Computed values

| compound | space group | case | measured | theory | remark | result |
|---|---|---|---|---|---|---|
| Al2AsPO8 | I-4 | - | - | r2SCAN0 | - | calculated bandgap 7.8 eV |
| bulk Janus 3R-MoSSe | - | nanosheet, 4-layer slab | - | PBE+D3(BJ) | doubtful | work function 3.6 eV |
| indium monotelluride(010) surface | C2/m, #12 | film thickness 4.4 Å | bulk InTe (I4/mcm): band gap 0.22 eV (polycrystal, optical absorption) | HSE06 | - | calculated lowest direct bandgap 1.493 eV |
| MoAsBr | R3m, #160 | - | - | PBE+D3(BJ) | - | V/N 20 Å³/atom |
| Mo6C5(110) surface | C2/m, #12 | film thickness 8.8 Å | - | r2SCAN+SOC | doubtful: it includes the strain energy of another functional's geometry | surface energy σ 1.8 J/m² |
| Al4ScYN6 | Cm, #8 | - | - | r2SCAN | - | V/N 10 Å³/atom |
| MoIr | P-6m2 | (11-20) surface, 6.9 Å film | - | SCAN | doubtful: it includes the strain energy of another functional's geometry | surface energy σ 3.2 J/m² |
| InSn | P63/mmc | - | - | PBEsol | doubtful | density of states within about 0.2 eV of the Fermi energy 0.587 states/eV per atom; ⟨vF⟩ 10.23 10⁵ m/s |
| InYSi2O7 | C2, #5 | - | - | PBEsol | - | low-frequency dielectric constant 9 |
| CoLuTeSe(11-20) surface | P3m1, #156 | film thickness 3.7 Å | - | LDA | - | calculated bandgap 0.0 eV |
| CuCaP(11-20) surface | P6_3/mmc, #194 | film thickness 6.0 Å | - | r2SCAN | - | ionization potential 4.2 eV |
| 4H-SnS2 | P63mc | - | a = 3.65, c = 11.8 Å (berndtite-4H); SnS2 (berndtite, P-3m1): density 4.5 g/cm³ (synthetic) | PBE+D3(BJ) | - | unit-cell parameter a 3.667 angstrom; cell parameter along the c axis 11.61 angstrom; density ρ 4.491 g/cc; nearest-neighbor distance averaged over all atoms 2.582 angstrom; average interlayer spacing 5.806 angstrom |